Computed values

Calculations on orthorhombic Ba2Rh2Zn (space group Immm, orthorhombic) with DFT-PBEsol yield an electrical resistivity at 300 K of 27 micro-ohm cm. Calculations on tetragonal CaBiO2I (space group I4mm, tetragonal) with DSH yield a computed band-gap energy of 3.3 eV. Calculations on orthorhombic In2Ga2AsSb3 (space group Pmm2, orthorhombic) with HSE12s+SOC (remark: doubtful: so small a gap may close between the k-points) yield a computed band-gap energy of 0.1 eV. With DFT-PBEsol, we obtain for rhombohedral InVO2 (space group R-3m, rhombohedral) (+3% shear strain between [0001] and [1-100]) (remark: without LO-TO splitting) a top zone-centre optical mode of 486 cm-1. With DFT-PBEsol, we obtain for rhombohedral La2PdZnO6 (space group R-3, rhombohedral) an E_form of -2.2 eV per atom. Calculations on orthorhombic Ti2TaMo3 (space group Cmmm, orthorhombic) with HISS yield a N(E) within ~0.2 eV of E_F of 1.117 states/eV per atom. With DFT-PBEsol, we obtain for trigonal In2GaAl3N6 (space group P3m1, trigonal) (remark: doubtful) a mean clamped-ion dielectric constant of 6.108, an average lattice thermal conductivity at 300 K of 66.07 W/m-K, a lattice thermal conductivity perpendicular to the c axis at 300 K of 86.57 W/m-K, a lattice thermal conductivity κ_L along c at 300 K of 25.08 W/m-K, a Tr(κ_L)/3 at 300 K with zero isotopic mass variance of 68.41 W/m-K and a static refractive index n(0) averaged over directions of 2.471. With mTASK, we obtain for trigonal Sc3InO6 (space group P-3m1, trigonal) an effective mass of electrons of 0.61 m₀. Calculations on ZrTe2 (space group R-3m) (+0.5% biaxial strain in the (0001) plane) with r2SCAN+D3(BJ) yield a N(E) within ~0.2 eV of E_F of 0.199 states/eV per atom, an average band velocity magnitude at E_F of 4.114 10⁵ m/s, an E_strain of 0.395 meV/atom and a direction-averaged in-plane stress σ_ip (positive for tension) of 0.439 GPa. Calculations on Ta2CrMn (space group P4/mmm) with DFT-r2SCAN (remark: without LO-TO splitting) yield a top zone-centre optical mode of 312 cm-1. With HSE12s, we obtain for hexagonal CoB (space group P63/mmc, hexagonal) (on the lattice of IrB) a magnetic moment per atom of 0.9 μB per atom. With DFT-r2SCAN, we obtain for rhombohedral MgHg4S4Se (space group R3m, rhombohedral) an average volume per atom of 26 Å³/atom. Calculations on cubic Ba2AlNbO6 (space group Fm-3m, cubic) with SOGGA (remark: doubtful) yield an effective mass of electrons of 0.92 m₀. Calculations on tetragonal CaFe2SiP (space group I4mm, tetragonal) with DFT-PBEsol yield a N(E) within ~0.2 eV of E_F of 0.809 states/eV per atom, a Voigt–Reuss–Hill shear modulus of 88.91 GPa, a Hill Young's modulus E_H of 214.3 GPa, an elastic constant C11 of 261.9 GPa, an elastic constant C12 of 79.50 GPa and an elastic constant C13 of 69.19 GPa. Calculations on Heusler MnFe2Si (-0.8% biaxial strain in the (110) plane) with DFT-HSE06 yield a magnetic moment per atom of 2.3 μB per atom. Measurements on unstrained MnFe2Si (Fm-3m) find a saturation moment per atom of 0.55 μB (polycrystal, 3 K, vibrating sample magnetometry). Calculations on hexagonal Mg4IrPdIn2 (space group P-6m2, hexagonal) with DFT-HSE06 yield an E_form of -0.5 eV per atom.